Computed values

rhombohedral Ni2InSbO6 (R3, No. 146) by r²SCAN => energy of formation -1.50 eV per atom
CsCrBrCl2 (Cc) by r²SCAN+rVV10 => energy of formation -1.74 eV per atom
tetragonal RbNaAu (P4/nmm, No. 129) by r²SCAN => energy of formation -0.22 eV per atom
orthorhombic Y3O3BrCl2 (Cmme, No. 67) by r²SCAN+D4 => density 4.65 g/cm³, energy above competing phases 19 meV/atom
hexagonal KNbS2 (P-6m2, No. 187) by HSEsol => net moment 0.00 μB per atom
trigonal CaY2SnTe2 (P-3m1, No. 164) by r²SCAN => volume 31.0 Å³ per atom
orthorhombic LiAlSi (Pnma, No. 62) by LAK => volume 17.1 Å³ per atom [measured: LiAlSi (F-43m): volume 17.38 Å³/atom (diffraction)]
orthorhombic TlNO2 (Amm2, No. 38) by HSE06+D3 => theoretical least direct gap 3.58 eV, density 5.60 g/cm³, energy above competing phases 115 meV/atom [measured: TlNO2 (Pm-3m): density 5.7 g/cm³ (298 K)]
orthorhombic KMgAlP2 (Cmme, No. 67) by LAK => density 2.12 g/cm³, energy above competing phases -13 meV/atom
orthorhombic RbB2F7 (Imm2, No. 44) by r²SCAN0 => net moment 0.00 μB per atom
trigonal Li2Sn(OH)6 (P-3, No. 147) by r²SCAN+rVV10 => net moment 0.00 μB per atom
monoclinic AgCoF3 (C2/c, No. 15) by r²SCAN+U => density 5.93 g/cm³, energy above competing phases -6 meV/atom
hexagonal PbMo3Se3 (P63/m, No. 176) by r²SCAN => theoretical band gap 0.00 eV
NaCrTiO4 (P21/m) by r²SCAN => net moment 0.00 μB per atom
triclinic Sr2CoWO6 (P-1, No. 2) by r²SCAN+U => energy of formation -2.63 eV per atom
hexagonal NaSrP (P-62m, No. 189) by LAK => net moment 0.00 μB per atom
tetragonal Sr2NiWO6 by r²SCAN+U => energy of formation -2.63 eV per atom
hexagonal Y2Fe2Br (P63/mmc, No. 194) by r²SCAN (remark: the magnetic order is undecided) => net moment 0.00 μB per atom
monoclinic FeCl2·2H2O (C2/m, No. 12) by r²SCAN+rVV10 => density 2.51 g/cm³, energy above competing phases -11 meV/atom, cohesive energy 3.63 eV/atom [measured: density 2.358 g/cm³]
tetragonal K2YGaTe4 (I-4, No. 82) by r²SCAN => net moment 0.00 μB per atom
YPO4·H2O (P32) by r²SCAN+rVV10 => energy of formation -2.57 eV per atom
Rb2NaScCl6 (Fm-3m) by r²SCAN+rVV10 => net moment 0.00 μB per atom
K2ThCl6 (I4/mmm) by r²SCAN+rVV10 => theoretical band gap 4.53 eV
cubic Lu2OsIr (Fm-3m, No. 225), treated as non-magnetic by GGA-PBE => volume 18.8 Å³ per atom
rhombohedral Cs3Mo2Br9 (R3m, No. 160) by r²SCAN+rVV10 => largest atomic moment 2.12 μB, magnetisation 0.15 T
orthorhombic Rb2Li3AlSe4 (C222, No. 21) by HSEsol => theoretical least direct gap 3.89 eV, density 3.66 g/cm³, energy above competing phases -42 meV/atom
orthorhombic CsLaHgS3 (Cmcm, No. 63), start: HSE06 by G₀W₀@HSE06 => least direct gap by G0W0 from HSE06 3.54 eV, excess of the least direct gap over the band gap by G0W0 from HSE06 0.00 eV
Li2MgCdP2 (P-4m2) by r²SCAN => net moment 0.00 μB per atom
orthorhombic MnNi4P (Pmn21, No. 31) by r²SCAN => largest atomic moment 3.80 μB, magnetisation 0.87 T, size of the spin polarisation at Fermi level 26 %, lead of parallel spins over the best other order 19 meV per magnetic atom
hexagonal EuTe (P63/mmc, No. 194) by GGA-PBE => volume 35.4 Å³ per atom [measured: EuTe (Fm-3m): volume 35.68 Å³/atom (diffraction)]
monoclinic Eu2GdO2Cl3 (C2/m, No. 12) by GGA-PBE => largest atomic moment 6.66 μB, magnetisation 0.44 T
cubic Na3As (Fm-3m, No. 225) by HSEsol => volume 21.9 Å³ per atom [measured: Na3As (P63/mmc): volume 25.17 Å³/atom (diffraction)]